ordered AlP$_{0.25}$As$_{0.75}$ (space group Pm) / PBEsol / bulk modulus K 76 GPa
aluminum oxyiodide (AlOI) (space group Pmmn) / PBE+D3(BJ) / bulk modulus K 48 GPa
TiSiO4 (space group Cmmm) / LDA / bulk modulus K 277 GPa
Rh (space group Fm-3m) / PW91 / bulk modulus K 256 GPa; vs observed: bulk modulus 270.5 GPa (fcc)
Cu$_{5}$In$_{3}$O$_{4}$ (space group C2/m) / SevenNet-0 (machine-learned potential) / bulk modulus K 62 GPa
m-hafnium oxide / SevenNet-0 (machine-learned potential) / bulk modulus K 168 GPa; vs observed: bulk modulus 195 GPa (X-ray diffraction under pressure)
TiPbSr$_{2}$O$_{6}$ (space group P4/mmm) / SevenNet-0 (machine-learned potential) / bulk modulus K 130 GPa
GaYN2 (space group P3m1) / PBE / bulk modulus K 118 GPa